Measurements on LiMnO2 (Pmmn) find an ordered moment of 3.69 μB (for Mn, at 11 K, by neutron diffraction, on a powder). Within r2SCAN meta-GGA, o-LiMnO₂ (+1% isotropic strain within the (010) plane) is found to have a largest local spin magnetic moment μ_spin of 3.611 Bohr magnetons, a strain energy per atom of 1.544 meV per atom and a mean in-plane stress σ∥ (positive = tensile) of 2.912 GPa.
Fe₂CoPd₃Ni₂ (#47) (+3% equibiaxial strain in (100), other strain components zero) was studied in MACE-MPA-0 (machine-learned potential), where its strain energy per atom equals 26.06 meV per atom and its mean in-plane stress σ∥ (positive = tensile) equals 9.884 GPa.
In₃AlAs₄ (#25) was studied in DFT-LDA, where its theoretical energy gap equals 0.00 eV.
Within DFT-LDA, ScB₅N₆ (#8) is found to have a reciprocal of the direction-averaged inverse hole effective mass of 1.950 m₀.
Within MACE-MPA-0 (machine-learned potential), Sc₄GeO₈ (#12) is found to have a wavenumber of the lowest-lying optical phonon at the Brillouin zone centre (negative if imaginary) of 96.01 cm^-1.
Sn₂S₃Se (#156) was studied in PET-OMAD-S (machine-learned potential) (remark: doubtful: it includes the strain energy of another functional's geometry), where its E_f equals -0.40 eV/atom.
Ge₂HfZrO₆ (#123) was studied in DFT (PBEsol), where its mean atomic volume equals 13.5 Å3/atom.
Within DFT (PBE), RbTlSnF₆ (#156) (remark: without LO-TO splitting) is found to have an ω_max(Γ) of 520 cm^-1.